Computed values

According to r2SCAN, FeB-type YNi has a shear modulus of 24 GPa and a Young's modulus of 65 GPa. At the r2SCAN, from the Fermi surface level, L10 CoPt [P4/mmm, #123] shows a mean plasma frequency of 6.98 eV. According to r2SCAN, MnBe [Pm-3m] has a shear modulus of 109 GPa and a Young's modulus of 262 GPa. At the r2SCANh level, W7Sb16O48Te [P1, #1] shows a net magnetic moment of 0.0 μB per atom. According to r2SCAN, RbBa2Pt8 [Cm, #8] has a volume of 20 Å³ per atom. According to r2SCAN, Sc4C2SbHF [P63mc, #186] has a mean surface energy of the equilibrium shape of 0.57 J/m², a share of the equilibrium shape on its main form of face of 68 %, a flatness of the equilibrium shape of 3.9, an elongation of the equilibrium shape of 1, a sphericity of the equilibrium shape of 0.66 and a formation energy of a 5 nm particle of -1.232 eV per atom. At the r2SCAN+rVV10 level, CrGeTe2 [P4/mmm, #123] shows a density of 6.43 g/cm³, an energy above competing phases of 140 meV/atom, a cohesive energy of 3.38 eV/atom and a states at Fermi level of 0.24 per eV per atom. According to r2SCAN, Cs2Zr6TiTa2C6Bi4 [R-3, #148] has a shear modulus of 29 GPa and a Young's modulus of 72 GPa. At the r2SCAN level, Sc3Hf2B4C2H2 [R-3m, #166] shows a net magnetic moment of 0.0 μB per atom. At the HSE06+D3 level, Li2Cd2S3 [R-3m, #166] shows a net magnetic moment of 0.0 μB per atom. At the HSE06+D3 level, Ge4Se9 [Pca21] shows a volume of 27 Å³ per atom. Experimentally, it has a volume of 28.94 Å³/atom (291 K, diffraction). At the r2SCAN+rVV10 level, Zn3TeS2 [Cc, #9] shows a formation energy of -0.8 eV per atom. According to r2SCAN, BaSrPd4Si4 [P4/mmm] has a density of 6.35 g/cm³, an energy above competing phases of 50 meV/atom, a cohesive energy of 4.61 eV/atom and a states at Fermi level of 0.56 per eV per atom. According to r2SCAN, Y2ZnSe4 [Fd-3m] has a calculated band gap of 0.7 eV. At the r2SCAN+U level, Ba2ZnNiO5 [P-62m] shows a mass that the first step gives off as O2 of 3.3 %. According to r2SCAN, Mg2HgZnSe4 [I-42m, #121] has an electronic permittivity by r2SCAN of 5.93. According to r2SCAN, NaLiLa4Co2O12 [P-1, #2] has a formation energy of -2.5 eV per atom. According to HSEsol, Ag16BiAl7B8Se32 [P-4, #81] has a calculated band gap of 1.8 eV. According to r2SCAN+rVV10, the (10-10) facet of CoZn3 [P63/mmc, #194] has a work function of 4.5 eV. According to band alignment in G0W0 (on r2SCAN's bands), the (10-1) facet of K2NaBiO4 [P2/c, #13] (against: water) has an ionisation energy by G0W0 of 5.93 eV, an electron affinity by G0W0 of 2.66 eV, a margin for making hydrogen at pH 7 by G0W0 of 1.37 eV, a margin for making oxygen at pH 7 by G0W0 of 0.67 eV and a limiting margin for splitting neutral water by G0W0 at the most stable face of 0.67 eV. At the r2SCAN+U level, MoB2O6 [Pmn21, #31] shows a density of 3.28 g/cm³ and an energy above competing phases of 33 meV/atom. According to r2SCAN, the (010) facet of Ge2Ta2O9 [C2/c, #15] has a surface energy of 1.0 J/m². At the r2SCAN+U level, V4Si4O13 [P-1] shows a volume of 11 Å³ per atom. At the r2SCAN+rVV10 level, PbHf2O6 [P42/mnm] shows a calculated band gap of 2.1 eV.